DFT results

formula & symmetry & case & experimental value & functional & remark & result \\
\hline
Au1 La1 Sb2 & P4/nmm & Y replacing La (Y_La), x_Y = 25% & - & DFT (LDA) & - & lattice parameter a 4.373 angstrom; lattice parameter c 10.17 angstrom; ⟨d⟩ from the doped site to its 12 NNs 3.253 angstrom; per-atom volume change ΔV/V_0 -1.982 % \\
Fe2 O3 & R-3c & Pb replacing Fe (Pb_Fe), 1 of 16 replaced & - & DFT-PBEsol & - & lattice parameter a 4.850 angstrom; lattice parameter c 13.30 angstrom; ⟨d⟩ from the doped site to its 6 NNs 2.191 angstrom; per-atom volume change ΔV/V_0 7.495 % \\
MgSiAs2 & - & (11-20) film, about 10 Å thick (on the ordered crystal's own axes), with Sb for the outermost As & - & DFT-HSE06 & - & ionization potential 5.00 eV \\
Pb2HfTiO6 & Pmm2 & - & - & DFT-PBE & - & lattice parameter a 4.054 angstrom; unit-cell edge length b 8.011 angstrom; lattice parameter c 4.287 angstrom \\
ordered TlGaSe0.5Te1.5 & Pma2 & - & - & PET-OMAD-S (machine-learned potential) & - & atomic volume 28.5 Å3/atom \\
Ge6 Ti2 W1 & C222 & - & - & DFT (LDA) & doubtful: it includes the strain energy of another functional's geometry & ΔH_f -0.37 eV per atom \\
rosiaite-type SrSb2O6 & - & (10-11) surface, 3.5 Å thick layer & - & DFT (LDA) & - & conduction band minimum below the vacuum level 4.85 eV \\
ordered Mg0.75Zn0.25Ge0.5Si0.5N2 & P1 & - & - & DFT (LDA) & - & m_e* 0.31 m_e \\
ordered SnS0.5Se1.5 & Pm & freestanding sheet, thickness of 3 layers & - & rev-vdW-DF2 & doubtful & ionization potential 6.25 eV \\
Ga1 In1 O3 & R3c & neutral Ga vacancy defect (v_Ga), 40 atoms per supercell & - & DFT-r2SCAN & - & average outward displacement of the defect's nearest neighbors 0.196 angstrom; largest host-atom relaxation distance 0.300 angstrom \\
C54 TiSi2 & Fddd & (001) surface, 8.5 Å film & - & PET-MAD-S 1.6 (machine-learned potential) & - & specific surface energy 1.95 J/m² \\
ordered Zn1.5Cd0.5SnO4 & Pm & neutral O interstitial (O_i), 28 atoms per supercell & - & HSE06@PBE & - & calculated widest gap in the density of states around E_F 2.482 eV; calculated HOMO-LUMO energy gap ΔE_HL 2.482 eV \\
ordered Zr0.5Ti0.5O2 & I-4m2 & (100) surface, 7.7 Å thick layer & bulk Zr0.5Ti0.5O2 (alloy, Pbcn): band gap = 3.65 eV (diffuse reflectance at room temperature) & DFT-HSE06 & - & calculated energy band gap 4.64 eV \\
O2 Si1 & P1 & neutral O vacancy defect (v_O) (site 5 of 8), supercell of 24 atoms, under silicon-rich conditions & - & DFT-PBEsol & - & defect formation enthalpy ΔH_f 1.42 eV \\
Lu1 O3 Sc1 & C2/m & (001) surface, 5.9 Å thick layer & - & DFT-PBEsol & - & ionization potential 5.92 eV \\
rock salt GeC & Fm-3m & (001) surface, 15.2 Å thick layer & - & DFT-PBEsol & - & vacuum work function 4.59 eV \\
CsCl-type TaW & - & (110) surface, 6.9 Å thick layer & - & DFT-PBE & - & vacuum work function 4.74 eV \\
chalcopyrite LiGaTe2 & - & - & - & PET-MAD-S 1.6+D3(BJ) (machine-learned potential) & - & ΔH_f -0.75 eV per atom \\
γ-WO3 & - & neutral O vacancy defect (v_O) (site 2 of 6), 32 atoms per supercell & - & DFT-PBE & doubtful & cell spin magnetic moment 0.431 μ_B; maximum spin magnetic moment on a single atom 0.107 μ_B \\
chalcopyrite ZnSnP2 & I-42d & (110) surface, 8.0 Å film & ZnSnP2 (chalcopyrite, I-42d): electron affinity = 4.25 eV & DFT-PBEsol & - & conduction band minimum below the vacuum level 4.53 eV \\
Cd5 Hg1 S6 & P3m1 & As replacing S (As_S) (site 1 of 6), 1 of 18 replaced & - & DFT-PBEsol & - & energy of substitution 2.38 eV \\
ordered W0.5Mo1.5N & Imm2 & (100) surface, 4.2 Å thick layer & - & r2SCAN+rVV10 & - & vacuum work function 3.90 eV \\
ordered Hf0.5Zr0.5O2 & I-4m2 & (100) surface, 8.0 Å thick layer & - & DFT-PBEsol & doubtful: it includes the strain energy of another functional's geometry & specific surface energy 1.01 J/m² \\
LiBO2 & I-42d & (110) surface, 7.4 Å film & - & PBEsol+D3 & - & conduction band minimum below the vacuum level 0.61 eV \\